titanium niobium antimonide TiNbSb (I4mm) | PBEsol | ΔH_f -0.4 eV per atom
RhPdIn2 (Pm-3m) | MACE-MPA-0 (machine-learned potential) | ΔH_f -0.5 eV per atom
niobium platinum sulfide NbPt3S8 (P-3m1) | HSE06+D3(BJ) (remark: doubtful: it includes the strain energy of another functional's geometry) | ΔH_f -0.7 eV per atom
Sc2Mo2BC2 (P1) | r2SCAN+SOC (remark: doubtful: it includes the strain energy of another functional's geometry) | ΔH_f -0.5 eV per atom
iridium tin selenide IrSnSe4 (P2/m) | r2SCAN+D3(BJ) | ΔH_f -0.4 eV per atom
intermetallic Ti3V2Co3 (Immm) | r2SCAN | ΔH_f -0.3 eV per atom
cesium calcium zinc sulfide Cs2CaZn2S4 (C2/m) | PBEsol | ΔH_f -1.3 eV per atom
Ba4AsI5 (Immm) | MACE-MPA-0 (machine-learned potential) | ΔH_f -1.8 eV per atom
intermetallic TaRuCoNi (Pmmm) | PBEsol | ΔH_f -0.3 eV per atom
intermetallic WCo6 (I4/mmm) | PET-OMat-S (machine-learned potential) | ΔH_f 0.1 eV per atom
Tl2FeSe2 (Ibam) | r2SCAN+rVV10 (remark: not the ground state; doubtful: it includes the strain energy of another functional's geometry) | ΔH_f -0.4 eV per atom
LaFCl2 (P6_3/mmc) | r2SCAN+D3(BJ) | ΔH_f -3.4 eV per atom
potassium molybdenum osmium oxide KMoOsO6 (P-31c) | r2SCAN | ΔH_f -1.7 eV per atom
magnesium niobium oxide Mg4Nb2O9 (P-3c1) | PBEsol | ΔH_f -2.8 eV per atom; vs lab value: formation enthalpy = -4424 kJ/mol (powder, DSC heat of reaction of MgO with Nb2O5)
BaSrIn4O8 (P1) | HSE06 (remark: doubtful: it includes the strain energy of another functional's geometry) | ΔH_f -1.9 eV per atom
intermetallic TaMo6Cr (Cm) | MACE-MPA-0 (machine-learned potential) | ΔH_f 0.0 eV per atom